Computed values

At the SevenNet-0 (machine-learned potential) level, Ag₃In [I4/mmm] shows a volume per atom of 19 Å³/atom. When Ag3In (Pm-3m) is measured, the volume is 17.79 Å³/atom (diffraction).
According to PBE+D3(BJ), Mo₃S₅Se [Cm] has a cell length a of 12.25 Å, a unit cell dimension b of 3.174 Å, a c lattice constant of 9.514 Å, a calculated density of 5.528 g/cc, a mean distance to the closest neighbouring atom of 2.410 Å and a ∠(a, c) of the conventional cell of 121.1 degrees.
According to PW91, the (010) surface of PtPdTe4 [P21/c] (9.9 Å film) (remark: doubtful: it includes the strain energy of another functional's geometry) has a γ_surf of 0.2 J m⁻².
At the PBEsol level, In₂CuLiSe₄ [I4̄] shows a cell length a of 5.828 Å and a c lattice constant of 11.72 Å.
At the PBE+U level, a neutral hafnium vacancy defect (Vac_{Hf}) in ordered Hf₀.₅Ti₀.₅O₂ [P2₁2₁2] (simulation box of 24 atoms) shows a calculated width of the largest electronic gap close to E_F of 2.763 eV and a calculated HOMO-LUMO energy gap ΔE_HL of 0.000 eV. When Hf0.5Ti0.5O2 (orthorhombic, Pbcn) is measured, the optical gap is 3.42 eV (nanostructure, nanocrystalline sputtered film, allowed indirect transition, optical transmission).
At the LDA level, a sheet of PbSb2Te4 [R-3m] (2 layers) shows a cleavage energy of 0.3 J m⁻².
At the revPBE level, a (101̄0) slab of Al₅W [P6₃22] (d_slab = 12.6 Å) (remark: doubtful: it includes the strain energy of another functional's geometry) shows a γ_surf of 2.0 J m⁻².
At the HSEsol level, Al₂InNP₂ [P3m1] shows a calculated band gap of 0.0 eV.
At the PBEsol level, the (11-20) surface of Ag2TaNbO6 [R-3] (8.2 Å film) shows an EA of 4.3 eV.
At the PBEsol level, a nickel-on-cobalt substitution (Ni_{Co}) (site 6 of 7) in Co₇Ir₃ [P3m1] (doped with 14.3% nickel) (remark: doubtful) shows a N(E) within ~0.4 eV of E_F of 1.150 states/eV per atom, a DOS spin polarization near E_F of -24.47 % and a net magnetic moment of the simulation cell (spin only) of 10.5 μ_B.
At the rVV10 level, an isolated sheet of β-PbO (1-layer) shows an average electron effective mass of 0.38 m₀.
At the PBE level, the (11-20) surface of Si2CGe [R3m] (6.8 Å film) shows a γ_surf of 0.5 J m⁻².
At the LDA level, GeSb₂S₄ [R3m] (remark: doubtful: it includes the strain energy of another functional's geometry) shows a heat of formation of -0.3 eV atom⁻¹.
At the r²SCAN+rVV10 level, W substituting for Nb in Ti2TaNbRu4 [R-3m] (1 in 4) shows a N(E) within ~0.4 eV of E_F of 1.079 states/eV per atom.
According to r2SCAN, a sheet of Bi2Sb4Te6Se3 has a mean distance to the closest neighbouring atom of 2.937 Å, a thickness excluding van der Waals radii of 7.496 Å, a cell length a of 4.247 Å, a unit cell dimension b of 22.13 Å, an average distance between Te and its 3 nearest neighbours of 3.053 Å and an average distance between Se and its 3 nearest neighbours of 2.918 Å.
At the PW91 level, a (101̄1) slab of PtTe [R3̄m] (d_slab = 6.8 Å) (remark: doubtful: it includes the strain energy of another functional's geometry) shows a γ_surf of 0.6 J m⁻².
At the PBEsol level, Heusler SnFe₂Ti [Fm3̄m] shows a N(E) within ~0.2 eV of E_F of 0.267 states/eV per atom and an average Fermi velocity of 1.546 10⁵ m/s.
At the SCAN level, a neutral nitrogen vacancy defect (Vac_{N}) in ordered Al₀.₇₅In₀.₂₅N [P4̄3m] (simulation box of 32 atoms) shows a net magnetic moment of the simulation cell (spin only) of 1 μ_B and a maximum site-projected spin moment of 0.069 μ_B.
At the PBEsol level, a (101) slab of AgO [P4₂/mmc] (d_slab = 11.1 Å) shows a γ_surf of 0.6 J m⁻².
According to PBE+D3(BJ), BiSb₂AsSeTe₅ [Cm] has a calculated density of 6.849 g/cc, a mean distance to the closest neighbouring atom of 2.911 Å, a cell length a of 19.87 Å, a unit cell dimension b of 4.198 Å, a c lattice constant of 7.279 Å and a ∠(a, c) of the conventional cell of 96.41 degrees.
According to PBE+D3(BJ), a sheet of HfSeTe [P3m1] (4 layers) has a cleavage energy of 0.5 J m⁻².
At the r2SCAN level, KCs₃Cl₂I₂ [I4/mmm] shows a heat of formation of -2.0 eV atom⁻¹.
At the r2SCAN level, γ-Y₂Si₂O₇ [P2₁/c] shows a calculated width of the largest electronic gap close to E_F of 5.615 eV and a calculated HOMO-LUMO energy gap ΔE_HL of 5.615 eV.
According to AM05, GaCs₂BSe₆ [P2₁] has a directionally averaged hole effective mass (harmonic mean) of 1.633 m₀.
At the MACE-MPA-0 (machine-learned potential) level, Re₂YGeC [Cmcm] shows a bulk elastic modulus of 162 GPa.
According to PBEsol, spinel-type AlFe₂O₄ has a net magnetic moment μ of 1.3 μ_B/atom.
At the PBEsol level, a molybdenum-on-titanium substitution (Mo_{Ti}) in TiSi [Cmmm] (1 in every 16 substituted) shows a cell length a of 3.571 Å, a unit cell dimension b of 4.175 Å, a c lattice constant of 3.787 Å, an average distance from the dopant site to its 12 nearest neighbors of 2.720 Å and a per-atom volume change ΔV/V_0 of 0.011 %.
At the PBEsol level, a (110) slab of Heusler InCo₂Fe (d_slab = 6.2 Å) shows a calculated band gap of 0.0 eV.
At the optB88-vdW level, the (010) surface of CaLaCu4Ge4 [C2/m] (8.4 Å film) (remark: doubtful: it includes the strain energy of another functional's geometry) shows a γ_surf of 1.2 J m⁻².
According to PBE+D3, an aluminum-on-zinc substitution (Al_{Zn}) (site 2 of 2) in ordered Mg₀.₂₅Zn₀.₇₅O [I4̄2m] (1 in every 12 substituted) has a calculated width of the largest electronic gap close to E_F of 1.381 eV and a calculated HOMO-LUMO energy gap ΔE_HL of 0.000 eV. Experimentally, Mg0.25Zn0.75O (alloy, wurtzite, P63mc) has a band gap of 3.8 eV (film, 300 K, optical absorption).
At the HSE06@PBE level, a (112̄0) slab of NbYN₂S [P6̄m2] (d_slab = 5.5 Å) shows an EA of 3.9 eV.
According to PET-OMAD-S (machine-learned potential), a (010) slab of GaAlIn₄As₆ [Cm] (d_slab = 6.3 Å) has a γ_surf of 0.6 J m⁻².